Mg4TiSiO8 [F-43m] was studied in PET-OMat-S (machine-learned potential), where its volume equals 10.3 Å^3/atom.

Within rigid-ion Morse (force field), ZrSiO4 [I41/amd] (-0.75% uniaxial strain along [001]) is found to have a volume of 10.9 Å^3/atom. In the lab, unstrained ZrSiO4 (I41/amd) shows a volume of 10.97 Å³/atom (diffraction).

Within PET-MAD-S 1.6 (machine-learned potential), Cs4SnPI3 [P-6m2] is found to have a volume of 57.2 Å^3/atom.

Within PBEsol, W4MoN5 [P-6m2] (under uniaxial strain of -0.5% in the [0001] direction) is found to have a volume of 10.1 Å^3/atom.